Simulation summary

* MnFe2Ni (space group P4/mmm), at 2.5 GPa: HSE calculated Eg 0.0 eV
* tetragonal Nb3Cu2 (space group No. 139), in the unit cell of V3Cu2: GGA-PBEsol resistivity ρ at 300 K 14 micro-ohm cm
* SiGe5 (space group P63mc): TASK hole effective mass (harmonic mean over directions) 0.111 m_0
* NaInSe2 (space group P-3m1): GGA-PBEsol volume 24 Å3/atom; vs experimental value: NaInSe2 (R-3m): volume 23.79 Å³/atom (diffraction)
* tetragonal MgPdGa (space group No. 107): r²SCAN ρλ figure of merit for basal-plane transport 10.75 10⁻¹⁶ Ω m², c-axis resistivity scaling figure of merit (ρ0λ) 15.69 10⁻¹⁶ Ω m²
* orthorhombic Cs2MgCdAsP (space group No. 24): DSH calculated Eg 1.8 eV
* monoclinic CdSbP (space group No. 5): LAK effective mass of electrons 0.24 m_0
* Ba2CuAu (space group P63/mmc), +0.75% uniaxial strain along [1-100]: r²SCAN lowest q = 0 optical phonon frequency ν_opt (minus sign if imaginary) 10.44 cm^-1
* rhombohedral Rb4SSe (space group No. 166): r²SCAN (remark: doubtful) hole effective mass (harmonic mean over directions) 2.945 m_0
* Cr4N (space group Cmmm), at 7.5 GPa: r²SCAN volume 10 Å3/atom
* KIrS2 (space group R-3m): r²SCAN volume 20 Å3/atom
* tetragonal Ru2Cu (space group No. 139): SOGGA ρλ figure of merit for basal-plane transport 5.545 10⁻¹⁶ Ω m², c-axis resistivity scaling figure of merit (ρ0λ) 11.85 10⁻¹⁶ Ω m²